Task: estimate the MACE-MPA-0 (machine-learned potential) result for GaAl3S2Se4 (Cm, monoclinic).
Answer: incompressibility 26 GPa

Q: What does SevenNet-l3i5 (machine-learned potential) give for TlLiI2 (Cmcm, orthorhombic) (remark: doubtful: the cell is unstable against strain in DFT)?
A: The incompressibility is 15 GPa.

Q: What does PET-OMat-S (machine-learned potential) give for ZnHg3CdSe5 (R3m, rhombohedral)?
A: The incompressibility is 43 GPa.

Q: What does rVV10 give for ZnP2 (zinc diphosphide) (P-3m1, trigonal)?
A: The incompressibility is 63 GPa.
When ZnP2 (P43212) is measured, the bulk modulus is 63.6 GPa (by ultrasound, on a single crystal).

Task: estimate the HSE06+D3(BJ) result for Ga2In2TeSeS2 (Cm, monoclinic).
Answer: incompressibility 33 GPa

Q: What does MACE-MPA-0+D3(BJ) (machine-learned potential) give for In2Mg2S3Te2 (P-3m1, trigonal)?
A: The incompressibility is 34 GPa.

Task: estimate the PET-OMat-S (machine-learned potential) result for GaAl2PdSr2 (P-6m2, hexagonal).
Answer: incompressibility 44 GPa

Task: estimate the GGA-PBEsol result for Ir6Co2Fe (P-31m, trigonal) (remark: not the ground state).
Answer: incompressibility 323 GPa

Q: What does PET-OMat-S (machine-learned potential) give for Pt6VTa (Cmmm, orthorhombic)?
A: The incompressibility is 244 GPa.

Task: estimate the Stillinger-Weber (force field) result for Zn3STe2 (P63mc).
Answer: incompressibility 83 GPa

Q: What does PET-OMat-S (machine-learned potential) give for Fe9Zn2Cd (Cmmm)?
A: The incompressibility is 171 GPa.

Task: estimate the PET-MAD-S 1.6 (machine-learned potential) result for ordered Mg0.75Zn0.25Au (P4/mmm, tetragonal).
Answer: incompressibility 81 GPa

Q: What does GGA-PBEsol give for HgAs2 (Pna21, orthorhombic)?
A: The incompressibility is 49 GPa.

Q: What does GGA-PBEsol give for Al4PtSi (P4/mmm, tetragonal)?
A: The incompressibility is 109 GPa.

Task: estimate the PET-OMAD-S (machine-learned potential) result for NiAs-type IrSb.
Answer: incompressibility 170 GPa

Task: estimate the GGA-PBEsol result for Pt2AuIn (P4/mmm).
Answer: incompressibility 201 GPa